Computed values

We ran MGGAC on LuSb2O4Cl in P4/mmm and found that its electron band mass is 0.28 m0.

We ran PET-OMat-S (machine-learned potential) on the titanium gallium carbide Ti₃GaC in #221 (+3% biaxial strain in the (001) plane) and found that its ΔE vs. the undeformed cell is 24.52 meV atom⁻¹ and its half-trace of the in-plane stress tensor (compression negative) is 8.616 GPa.

When C4N5S3 in P-1 (at 4 GPa) is calculated with r2SCAN+D3(BJ), the average volume per atom is 12 A^3/atom. As measured, C4N5S3 (P-1) at ambient pressure has a volume of 14.26 Å³/atom (293 K, diffraction).

When ordered RuGe₀.₅Si₀.₅ in #4 (+1.2% biaxial strain in the (010) plane) is calculated with HSE06@PBE (remark: doubtful), the theoretical Eg (direct) is 0.327 eV. In the lab, unstrained RuGe0.5Si0.5 (alloy, P213) shows a band gap of 0.2 eV (electrical transport).

When the niobium sulfide Nb₂S₅ in #62 is calculated with r2SCAN, the median optical transition energy is 3.170 eV.

We ran r2SCAN on SrNiSeO₆ in #149 and found that its ρ_calc is 4.811 g/cm^3, its average distance from each atom to its closest neighbor is 1.885 Å, its cell parameter a is 4.848 Å, its unit-cell edge length c is 5.447 Å and its mean bond length between the Se site and its 6 nearest neighbours is 1.800 Å.

When the strontium scandium ruthenium oxide Sr₂ScRuO₆ in #123 is calculated with MVS, the near-Fermi-level density of states (DOS, window half-width ≈ 0.2 eV) is 0.678 states/eV per atom.

We ran MACE-MPA-0 (machine-learned potential) on Ti₂AlN MAX phase (-1.5% biaxial strain in the (11-20) plane) and found that its average volume per atom is 13 A^3/atom.

We ran r2SCAN on Ca2CrTaO6 in C2/m and found that its magnetic moment per atom is 0.3 Bohr magnetons per atom.

We ran r2SCAN on the magnesium cobalt arsenide MgCo₆As₄ in #187 (remark: doubtful: it includes the strain energy of another functional's geometry) and found that its formation energy from the elements is -0.2 eV/atom.

When Mg3Zr2TaZn3Sn3 in P-1 (P-1 order with 44% unlike pairs) is calculated with HSE06 (remark: doubtful: it includes the strain energy of another functional's geometry), the energy relative to the P-1 ordering with 67% unlike pairs is -4.174 meV atom⁻¹.

When copper metasilicate in #51 (-1.6% biaxial strain in the (001) plane) is calculated with PBE0 (remark: not the ground state), the magnetic moment per atom is 0.2 Bohr magnetons per atom.

When C₃H₉ClSi in #11 (at 1 GPa) is calculated with HSE06+D3, the cell parameter a is 6.045 Å, the b-axis lattice constant is 7.392 Å, the unit-cell edge length c is 6.352 Å, the ρ_calc is 1.272 g/cm^3, the average distance from each atom to its closest neighbor is 1.216 Å and the d_min(Cl–first shell) is 2.099 Å. In the lab, C3H9ClSi (P21/m) shows a = 6.292, b = 7.735, c = 6.745 Å (single crystal, 157 K, single-crystal X-ray diffraction, on the paper's own axes).

We ran HSE06 on Hf₂VSe₃Te₃ in #156 (on the lattice of Hf2TaSe3Te3) and found that its near-Fermi-level density of states (DOS, window half-width ≈ 0.2 eV) is 0.150 states/eV per atom, its DOS spin polarization near EF is 27.60 % and its largest local magnetic moment (spin contribution) is 1.834 μ_B.

We ran r2SCAN+rVV10 on intermetallic V₃Cu in #65 and found that its theoretical electronic band gap is 0.0 eV.

We ran N12 on MgCd3Se3Te in Pmm2 and found that its theoretical electronic band gap is 0.0 eV.

When intermetallic MgZrBi in #129 is calculated with SG4, the formation energy from the elements is -0.4 eV/atom.

We ran r2SCAN on ordered Cd₀.₅Mg₀.₅S in #36 and found that its theoretical electronic band gap is 1.8 eV.

When intermetallic ScRh₄Ga₃ in #47 is calculated with SCAN, the near-Fermi-level density of states (DOS, window half-width ≈ 0.2 eV) is 0.302 states/eV per atom.

We ran r2SCAN on the magnesium iron oxide MgFe₂O₃ in #12 and found that its near-Fermi-level density of states (DOS, window half-width ≈ 0.4 eV) is 0.282 states/eV per atom, its DOS spin polarization near EF is -100 % and its largest local magnetic moment (spin contribution) is 3.661 μ_B.

When Ca₃YNP₂ in #71 (+1.5% uniaxial strain along [001], other dimensions held) is calculated with HSE06, the theoretical electronic band gap is 1.4 eV.

We ran r2SCAN on the strontium calcium nitride SrCa₂N₂ in #164 and found that its direction-averaged hole mass mh (harmonic mean) is 1.466 m0, its arithmetic mean of the Voigt and Reuss shear moduli is 32.61 GPa, its E_Hill is 84.73 GPa, its elastic modulus C11 is 130.3 GPa and its elastic modulus C12 is 53.66 GPa.

When the magnesium strontium palladium oxide MgSr₂PdO₅ in #71 is calculated with HSE06, the theoretical electronic band gap is 1.5 eV.

When intermetallic TiNb₂Mn₃ in #123 (+1.2% uniaxial strain along [001]) is calculated with PBEsol, the largest local magnetic moment (spin contribution) is 0.000 μ_B, the ΔE vs. the undeformed cell is 1.937 meV atom⁻¹ and the uniaxial tensile stress (negative in compression) is 4.173 GPa.